First-principles data

tetragonal RuIr8 (I4/mmm)
functional: DFT (PBEsol)
volume: 14.0 Å³/atom

tetragonal Ti5NiGa4 (P4/mmm), (110) surface plane, slab thickness = 3.9 Å
functional: DFT (PBEsol)
surface energy: 1.73 J/m2

monoclinic Ti6C5O (C2/m)
functional: DFT (r2SCAN)
ΔEf: -1.40 eV/atom

Sc3Ir2Ga3 (P31m), neutral Ir interstitial, 24-atom cell, from the pure elements
functional: DFT (r2SCAN)
ΔEf: -2.01 eV

CaSn2Te3, thin (001)-oriented layer, film thickness ~13 Å, {110}-oriented with respect to the parent cubic axes
functional: hybrid DFT (HSE06)
valence band maximum below the vacuum level: 4.96 eV

cubic IrCoCuSi (F-43m), Pd at the Cu position, 1 in every 8 substituted
functional: optB88-vdW
remark: doubtful: it includes the strain energy of another functional's geometry
substitution energy: 0.93 eV

magnesium oxide
functional: DFT (r2SCAN)
volume: 9.2 Å³/atom
experiment: volume = 9.31 Å³/atom (296 K, diffraction)

sperrylite (platinum diarsenide)
functional: DFT (r2SCAN)
average electron effective mass: 0.12 m0

trigonal Mg3Y3Zn2Al (P31m), neutral Al on the Mg site, 27 atoms per supercell, pure elements as reference
functional: DFT-LDA
remark: doubtful: it includes the strain energy of another functional's geometry
ΔEf: -0.39 eV

VSnO4 (I41md), (110) surface, 4.6 Å film
functional: DFT (PBEsol)
surface energy: 0.74 J/m2

trigonal Cd5HgSeTe5 (P3m1), neutral Cd-site vacancy (site 5 of 5), 36 atoms per supercell, pure elements as reference
functional: r²SCAN+rVV10
remark: doubtful: it includes the strain energy of another functional's geometry
ΔEf: 3.07 eV

BaCuPS4 (I-4), (100) surface, 10.1 Å film
functional: HISS
calculated min. direct gap: 3.863 eV